Q: What does r2SCAN+rVV10 give for HKO in P2$_1$/c?
A: The volume is 13.2 Å³/atom.
Experimentally, it has a volume of 14.04 Å³/atom (diffraction).

Task: estimate the DFT (PBEsol) result for Ta7Ir6 in R-3m.
Answer: density of states within about 0.4 eV of the Fermi level 0.810 states/eV per atom

Task: estimate the DFT (PBEsol) result for Al$_3$V$_2$ in P4$_1$32.
Answer: bulk modulus 131 GPa

Task: estimate the PBEsol+SOC result for the Cl$_6$ReTl$_2$(111) surface in Fm$\bar{3}$m (5.6 Å film) (remark: not the ground state).
Answer: ionization energy 5.54 eV

Q: What does BLYP give for C$_{10}$N$_2$O$_3$Zr$_{15}$ in Cm (close pair) (remark: doubtful: it includes the strain energy of another functional's geometry)?
A: The interaction energy of the pair (negative for attraction) is 0.071 eV.

Task: estimate the vdW-DF result for AgCa$_2$Se$_4$Y in P2/m.
Answer: hole mass (harmonic mean over directions) 0.599 m_e

Task: estimate the optPBE-vdW result for a neutral Sn vacancy (next to 1 Ni, 4 Pd and 4 Sn) in NiPd$_3$Sn$_6$ in P2$_1$/c (40-atom cell).
Answer: density of states within about 0.4 eV of the Fermi level 0.454 states/eV per atom

Task: estimate the TM result for AuPd$_2$Si$_4$ in R$\bar{3}$m (remark: doubtful: it includes the strain energy of another functional's geometry).
Answer: energy of formation -0.18 eV/atom

Task: estimate the MS0 result for a Sn substitutional on In in ordered In$_{0.4}$Al$_{0.6}$P in C2 (1 in 6) (remark: doubtful: it includes the strain energy of another functional's geometry).
Answer: substitution energy 1.64 eV

Q: What does DFT-LDA give for Co$_4$Ga$_3$Mg in R$\bar{3}$m (remark: doubtful: it includes the strain energy of another functional's geometry)?
A: The energy of formation is -0.21 eV/atom.

Task: estimate the HSE06 hybrid DFT result for a sheet of MnSe$_4$Sn in P2/m (3 layers).
Answer: net moment 0.50 μB/atom

Q: What does EAM (force field) give for AlCo$_3$CuTa in R3m?
A: The transverse speed of sound in a polycrystal is 2.476 km/s and the elastic Debye temperature is 349.6 K.

Q: What does PBEsol+D3 give for a neutral Te vacancy (next to 3 In) in a sheet of InSbSeTe$_2$ (35-atom cell) (remark: doubtful)?
A: The electron affinity is 4.36 eV.

Q: What does DFT (PBEsol) give for the ordered MnAs$_{0.5}$Sb$_{0.5}$(11$\bar{2}$0) surface in P$\bar{6}$m2 (5.6 Å film)?
A: The surface energy is 1.29 J/m2.

Task: estimate the r2SCAN+D3(BJ) result for a sheet of Pt$_2$SSe$_5$V in Cm (1 layer).
Answer: cleavage energy 0.42 J/m2

Task: estimate the DFT (PBEsol) result for Cl$_6$LaRb$_3$ in C2/m.
Answer: lowest optical phonon at the zone centre (negative if imaginary) -25.38 cm⁻¹